Simulation summary

Q: What does r²SCAN give for hexagonal VZr3C2 (No. 194) (remark: not the ground state)?
A: The lattice constant a is 3.303 Å and the lattice constant c is 19.81 Å.

Task: estimate the r²SCAN result for monoclinic PtBaO3 (No. 12) (remark: doubtful).
Answer: hole mass (harmonic mean over directions) 2.087 m_e

Task: estimate the HSE06+D3(BJ) result for a Si(Sb) center (next to 4 Se and 2 Te) in triclinic Bi4Sb2Se4Te5 (No. 1) (1 in 4).
Answer: substitution energy 0.71 eV

Task: estimate the PET-OMAD-S+D3(BJ) (machine-learned potential) result for a (100)-oriented orthorhombic Zn3Cd2S3Se2 surface (No. 44) (6.0 Å film).
Answer: surface energy 0.70 J/m²

Task: estimate the rVV10 result for a Ru(Ta) center in rhombohedral TaS2 (No. 166) (25% Ru).
Answer: density of states within about 0.4 eV of the Fermi level 0.579 states/eV per atom, spin polarisation near the Fermi level -10.65 %, net spin moment of the cell 1.696 μB and largest spin moment on one atom 1.145 μB

Q: What does HSE give for a (110)-oriented orthorhombic InLa3Ge surface (No. 69) (11.6 Å film)?
A: The work function is 3.00 eV.

Task: estimate the r²SCAN result for a (001)-oriented monoclinic In3AgAu6 surface (No. 11) (10.1 Å film).
Answer: mean distance to the nearest neighbour 2.815 Å, distance between the film's outermost nuclei 8.667 Å and shortest distance between two atoms 2.757 Å

Task: estimate the TASK result for a Va(As) (q = 0) center (site 4 of 5) in monoclinic Al7InPAs7 (No. 8) (32-atom cell).
Answer: computed widest gap near the Fermi level 0.395 eV and computed gap between filled and empty levels 0.000 eV

Q: What does HSE12 give for a thin (110)-oriented layer of FeP4 (about 9 Å thick)?
A: The computed smallest direct gap is 2.179 eV.

Task: estimate the r2SCAN+D3(BJ) result for the (100) surface of Mg2IrZn2 (C2/c) (9.1 Å film).
Answer: density of states within about 0.2 eV of the Fermi level 0.398 states/eV per atom

Q: What does HSE give for a (100)-oriented tetragonal Mo4Nb surface (No. 87) (7.1 Å film)?
A: The density of states within about 0.2 eV of the Fermi level is 0.764 states/eV per atom.

Task: estimate the GGA-PBEsol result for the (010) surface of In3P2As (Cc) (18.9 Å film).
Answer: surface energy 0.62 J/m²

Task: estimate the r2SCAN+D3(BJ) result for a Se(Sn) (q = 0) center (next to 1 S and 5 Se) in monoclinic Sn2Ge2SSe7 (No. 6) (24-atom cell, from the pure elements).
Answer: formation energy 1.91 eV

Q: What does HSEsol+SOC give for a (110)-oriented tetragonal Rh2TaMg surface (No. 123) (10.7 Å film) (remark: doubtful: it includes the strain energy of another functional's geometry)?
A: The surface energy is 2.08 J/m².

Q: What does HSE give for a neutral Cd vacancy (site 3 of 3) in Cd3Zn3S4Te2 (Cm) (36-atom cell, from the pure elements) (remark: doubtful: it includes the strain energy of another functional's geometry)?
A: The formation energy is 3.87 eV.

Q: What does r2SCAN+rVV10 give for a (311)-oriented beta1-Ni3Si surface (5.2 Å film)?
A: The work function is 4.72 eV.

Task: estimate the HSE result for a neutral Te-on-Y antisite (11-fold site) in Y6AlTe2 (P-62m) (27-atom cell, from the pure elements) (remark: doubtful: it includes the strain energy of another functional's geometry).
Answer: formation energy -1.51 eV

Task: estimate the HSE result for rhombohedral Ti2GeN (No. 166).
Answer: density of states within about 0.2 eV of the Fermi level 0.444 states/eV per atom and mean Fermi velocity 5.566 10⁵ m/s

Q: What does GGA-PBEsol give for trigonal Pt2ScLaGe2 (No. 164)?
A: The elastic constant C33 is 162.3 GPa, the elastic constant C44 is 47.78 GPa, the Poisson's ratio (Hill average) is 0.302, the longitudinal speed of sound in a polycrystal is 4.409 km/s, the transverse speed of sound in a polycrystal is 2.349 km/s and the elastic Debye temperature is 291.0 K.

Task: estimate the r²SCAN result for a Te(Br) center in rhombohedral AuBa2O2Br (No. 166) (1 in 4).
Answer: substitution energy 3.21 eV

Q: What does r²SCAN give for tetragonal CuPt4Nb5 (No. 123)?
A: The density of states within about 0.4 eV of the Fermi level is 0.687 states/eV per atom.

Q: What does DD-PBE0 give for monoclinic AgNCO (No. 11)?
A: The computed widest gap near the Fermi level is 5.529 eV and the computed gap between filled and empty levels is 5.529 eV.

Q: What does r²SCAN give for D019 WIr3 (P63/mmc)?
A: The lattice constant a is 5.520 Å and the lattice constant c is 4.405 Å.
Experimentally, it has a = 5.496, c = 4.39 Å (diffraction).

Task: estimate the GGA-PBEsol result for a thin (100)-oriented layer of PtFe3 (about 7 Å thick).
Answer: work function 4.73 eV